| compound | symmetry | case | functional | remark | formation energy from the elements [eV atom⁻¹] | experiment |
|---|---|---|---|---|---|---|
| HfVN$_2$ | P-6m2, hexagonal | - | optB88-vdW | doubtful: it includes the strain energy of another functional's geometry | -1.4 | - |
| ordered Sr$_{0.5}$Ca$_{0.5}$NbO$_3$ | P4/mmm, tetragonal | - | DFT (PBEsol) | - | -2.9 | - |
| Na$_2$GaBC$_2$ | P-6m2, hexagonal | - | DFT (PBEsol) | doubtful | 0.5 | - |
| Sc$_2$PbSnO$_6$ | Pmm2, orthorhombic | - | DFT (PBE) | doubtful: it includes the strain energy of another functional's geometry | -2.0 | - |
| TaNb$_2$N$_3$ | P-3m1, trigonal | - | DFT (PBE) | - | -1.0 | - |
| MoVS3Te | P3m1 | - | SevenNet-l3i5 (machine-learned potential) | doubtful: it includes the strain energy of another functional's geometry | -0.6 | - |
| LaZrNO$_2$ | Pmma, orthorhombic | - | DFT (PBEsol) | - | -2.7 | - |
| Cs2Se | Pnma | started as P21/c | DFT (PBEsol) | - | -1.1 | - |
| Sn2S3Se | Cm | Cm order with 38% unlike pairs | PET-OMat-S (machine-learned potential) | doubtful: it includes the strain energy of another functional's geometry | -0.3 | - |
| Pb$_2$CuO$_2$Cl$_2$ | I4/mmm, tetragonal | - | TPSS | doubtful: it includes the strain energy of another functional's geometry | -1.0 | - |
| TiSiC$_2$ | P3m1, trigonal | - | AM05 | doubtful: it includes the strain energy of another functional's geometry | -0.1 | - |
| α-W2C | P-3m1 | - | revTPSS | - | 0.0 | formation enthalpy = -26.4 kJ/mol (298 K) |
| ZrMo2ReS8 | P3m1, no. 156 | - | DFT-LDA | doubtful: it includes the strain energy of another functional's geometry | -1.1 | - |
| RhCo | Fd-3m, cubic | - | rSCAN | doubtful: it includes the strain energy of another functional's geometry | 0.0 | - |
| PtNi$_2$GeSi$_2$ | Pm, monoclinic | - | DFT (PBEsol) | - | -0.5 | - |
| TaMoGe2Si2 | Cm, no. 8 | - | DFT (PBEsol) | - | -0.4 | - |
| ZrIrSi | Pnma | - | DFT (PBEsol) | - | -1.2 | - |
| Ti$_3$Cu | Pm-3n, cubic | - | rVV10 | - | 0.0 | - |
| ordered ZnS$_{0.8}$Se$_{0.2}$ | R3m, rhombohedral | - | PBE+D3(BJ) | doubtful: it includes the strain energy of another functional's geometry | -0.8 | - |
| Hg$_5$ZnSSe$_5$ | Pm, monoclinic | - | DFT (PBEsol) | doubtful: it includes the strain energy of another functional's geometry | -0.3 | - |
| CaCu5-type YCu$_5$ | - | - | RPBE | doubtful: it includes the strain energy of another functional's geometry | -0.2 | - |
| GaAl$_5$P$_3$Sb$_3$ | Cm, monoclinic | - | PBE+D3(BJ) | doubtful: it includes the strain energy of another functional's geometry | -0.2 | - |
| In2PSb | R3m | - | DFT (PBEsol) | - | -0.1 | - |
| tetragonal Pt$_2$Si | - | - | SevenNet-0 (machine-learned potential) | doubtful | -0.7 | formation enthalpy = -190 kJ/mol, or -0.64 eV/atom (298.15 K, calorimetry) |